DFT results

At the PBEsol level, Sc<sub>3</sub>In<sub>2</sub>N<sub>5</sub> (R-3m) ((0001) in-plane biaxial strain of +3%) shows a lattice constant a of 3.331 Å, a lattice constant c of 38.27 Å, a density of 5.886 g/cm³, a mean distance to the nearest neighbour of 2.289 Å, a shortest distance from In to its first shell of neighbours of 2.347 Å and a longest distance from In to its first shell of neighbours of 2.349 Å.
According to SevenNet-l3i5 (machine-learned potential), Ta<sub>2</sub>O<sub>5</sub> (C2/m) ((001) in-plane biaxial strain of -0.5%) has an energy relative to the unstrained cell of 0.812 meV/atom and a mean in-plane stress, positive in tension of -1.900 GPa.
According to PBEsol, KLaTi<sub>2</sub>O<sub>6</sub> (Pmm2) has a volume of 11.8 Å³ per atom.
At the PBE level, SrAl<sub>2</sub>HfO<sub>6</sub> (Imm2) shows a mean electron mass of 1.20 electron masses.
At the PBEsol level, MgGeN2 (P3m1) (+3% biaxial strain in the (0001) plane, other dimensions held) shows a mean distance to the nearest neighbour of 1.904 Å, a shortest distance from Ge to its first shell of neighbours of 1.772 Å and a longest distance from Ge to its first shell of neighbours of 1.772 Å.
According to PBE, Fe<sub>3</sub>Au<sub>3</sub>O<sub>8</sub> (R32) (-3% (0001) biaxial strain, out-of-plane dimension fixed) (remark: doubtful) has an energy relative to the unstrained cell of 23.85 meV/atom.
According to PET-OMat-S (machine-learned potential), NiZnSn2 (P-3m1) has a lowest optical phonon at the zone centre (negative if imaginary) of 98.96 cm⁻¹.
According to PBEsol, HfPt<sub>6</sub>Si<sub>6</sub> (P6/mmm) (under 5 GPa pressure) has a change in volume of -2.390 %.
According to PW91, LaTaTe (P4/nmm) (under 4 GPa pressure) has a calculated band gap of 0.00 eV.
At the PBE level, Ag<sub>3</sub>ClBr<sub>2</sub> (P-3m1) shows an energy of formation of -0.40 eV per atom.
According to PBE, Sr2CaTi2O7 (I4mm) (+0.75% uniaxial strain along [001]) has a lattice constant a of 3.913 Å, a lattice constant c of 20.30 Å, a density of 4.519 g/cm³, a mean distance to the nearest neighbour of 2.101 Å, a shortest distance from Ca to its first shell of neighbours of 2.394 Å and a longest distance from Ca to its first shell of neighbours of 2.776 Å.
At the PET-MAD-S 1.6 (machine-learned potential) level, HfZr5N6 (Cm) shows a lowest optical phonon at the zone centre (negative if imaginary) of 140.4 cm⁻¹.
According to PBE, GaCu<sub>2</sub>Zn (P4/mmm) has a volume of 13.4 Å³ per atom.
At the r2SCAN level, Hf3ZrO8 (P-42m) (+1% uniaxial strain along [001]) shows a calculated band gap of 4.98 eV.
At the PBE level, LaFe<sub>2</sub>P<sub>2</sub> (I4/mmm) (remark: doubtful: it includes the strain energy of another functional's geometry) shows an energy of formation of -0.91 eV per atom.
At the vdW-DF level, Hf<sub>2</sub>WS<sub>3</sub>Te<sub>3</sub> (Cm) shows a density of states within about 0.2 eV of the Fermi level of 0.652 states/eV per atom.
At the PBE level, CoAg2Cu2 (R3m) (+1.5% biaxial strain in the (0001) plane) shows a net moment of 0.33 μB per atom.
According to PBEsol, MnCoNi (P3m1) (remark: doubtful) has a density of states within about 0.2 eV of the Fermi level of 1.704 states/eV per atom, a mean Fermi velocity of 2.494 10⁵ m/s, a Drude plasma energy (mean over directions) of 6.014 eV, a Drude plasma energy (in the basal plane) of 6.534 eV, a Drude plasma energy (along c) of 4.809 eV and a resistivity times mean free path, ρλ (mean over directions) of 4.144 10⁻¹⁶ Ω m².
At the GLLB-SC level, Ruddlesden-Popper Sr<sub>2</sub>SnO<sub>4</sub> (I4/mmm) ((001) in-plane biaxial strain of -1%) shows a hole mass (harmonic mean over directions) of 1.855 m_e.
According to SevenNet-0 (machine-learned potential), Ni3TeO6 (R3) has a volume of 10.7 Å³ per atom. Experimentally, it has a volume of 10.37 Å³/atom (292 K, diffraction).
At the rev-vdW-DF2 level, CsRbScTlCl<sub>6</sub> (F-43m) shows a volume of 33.2 Å³ per atom.
At the PBE level, PtAl2 (I4/mmm) (-3% biaxial strain in the (001) plane, other dimensions held) shows a mean distance to the nearest neighbour of 2.596 Å, a shortest distance from Pt to its first shell of neighbours of 2.667 Å and a longest distance from Pt to its first shell of neighbours of 2.674 Å.
At the HSE06 level, In<sub>3</sub>GaAs<sub>4</sub> (R3m) shows a calculated band gap of 0.32 eV. Experimentally, In0.75Ga0.25As (alloy, F-43m) has a band gap of 0.57 eV (12 K, band-to-band photoluminescence peak).
At the r2SCAN level, Ga<sub>6</sub>N<sub>3</sub>P<sub>2</sub>As (P3m1) ((0001) in-plane biaxial strain of +2.4%) shows a strain normal to the (0001) plane of -1.140 %.